DFT results

## BaIrRh2In4 in R-3m, +3% biaxial strain in the (11-20) plane
r²SCAN results
unit-cell edge length c: 31.77 Å
ρ: 8.758 g/cm³
average nearest-neighbor distance: 2.846 Å
distance from iridium to the closest atom in its first coordination shell: 2.775 Å
longest Ir bond length in the first coordination shell: 2.854 Å
out-of-plane strain ε_⊥ for the (11-20) orientation: -1.813 %

## calcium thioaluminate in I422, tetragonal, -0.8% uniaxial strain along [100]
PBEsol results
unit-cell edge length c: 5.862 Å
ρ: 2.498 g/cm³
average nearest-neighbor distance: 2.366 Å
distance from calcium to the closest atom in its first coordination shell: 2.994 Å
longest Ca bond length in the first coordination shell: 3.029 Å
average strain perpendicular to the loading direction: 0.229 %

## dinickel trisulfide in R-3, rhombohedral
r²SCAN results
remark: doubtful
unit-cell edge length c: 15.60 Å

## Ga3AlPAs3 in P3m1, +2% biaxial strain in the (10-10) plane
r²SCAN results
unit-cell edge length c: 13.31 Å
ρ: 4.479 g/cm³
average nearest-neighbor distance: 2.431 Å
distance from phosphorus to the closest atom in its first coordination shell: 2.407 Å
longest P bond length in the first coordination shell: 2.434 Å
out-of-plane strain ε_⊥ for the (10-10) orientation: -1.023 %

## Pt4Cu3 in R3, rhombohedral, -1% uniaxial strain along [1-100]
r²SCAN results
unit-cell edge length c: 6.622 Å
ρ: 16.64 g/cm³
average nearest-neighbor distance: 2.653 Å
distance from copper to the closest atom in its first coordination shell: 2.629 Å
longest Cu bond length in the first coordination shell: 2.732 Å
average strain perpendicular to the loading direction: 0.373 %

## Hf2CrMn3 in R-3m, -1.2% biaxial strain in the (10-10) plane
PBEsol results
unit-cell edge length c: 11.55 Å
ρ: 11.58 g/cm³
average nearest-neighbor distance: 2.528 Å
distance from chromium to the closest atom in its first coordination shell: 2.397 Å
longest Cr bond length in the first coordination shell: 2.409 Å
out-of-plane strain ε_⊥ for the (10-10) orientation: 1.236 %

## In3GaTeSe3 in R3m, rhombohedral, -0.8% uniaxial strain along [11-20]
HSE06+D3 results
unit-cell edge length c: 51.68 Å
ρ: 5.363 g/cm³
average nearest-neighbor distance: 2.646 Å
distance from selenium to the closest atom in its first coordination shell: 2.540 Å
longest Se bond length in the first coordination shell: 2.642 Å
average strain perpendicular to the loading direction: 0.239 %

## FeCo3Zn4 in P4/mmm, tetragonal, -3% biaxial strain in the (001) plane
r²SCAN results
remark: doubtful: the run may have ended in a false, metastable or unconverged electronic or spin state
unit-cell edge length c: 15.33 Å
ρ: 8.317 g/cm³
longest Zn bond length in the first coordination shell: 2.654 Å
out-of-plane strain ε_⊥ for the (001) orientation: 6.944 %

## theta-TaN in P-6m2, -2.4% biaxial strain in the (10-10) plane
r²SCAN results
unit-cell edge length c: 2.815 Å
ρ: 15.57 g/cm³
average nearest-neighbor distance: 2.187 Å
distance from tantalum to the closest atom in its first coordination shell: 2.187 Å
longest Ta bond length in the first coordination shell: 2.215 Å
out-of-plane strain ε_⊥ for the (10-10) orientation: 1.319 %
experimental value: unstrained TaN (P-6m2): a = 2.94, c = 2.89 Å (single crystal, single-crystal XRD); unstrained TaN (ε, hexagonal, P-62m): density = 13800 kg/m³

## platinum monosulfide in P4_2/m, tetragonal, -2% biaxial strain in the (100) plane
HSE06 results
unit-cell edge length c: 6.461 Å
ρ: 11.30 g/cm³
average nearest-neighbor distance: 2.303 Å
distance from platinum to the closest atom in its first coordination shell: 2.290 Å
longest Pt bond length in the first coordination shell: 2.340 Å
out-of-plane strain ε_⊥ for the (100) orientation: 2.127 %
experimental value: unstrained PtS (P42/mmc): density = 10.1 g/cm³

## CdCuO2 in I-42d, tetragonal
r²SCAN results
remark: doubtful
unit-cell edge length c: 9.770 Å

## Ga2S2Te in I4_1md, tetragonal, +1% uniaxial strain along [100]
HSE06 results
unit-cell edge length c: 10.24 Å
ρ: 4.173 g/cm³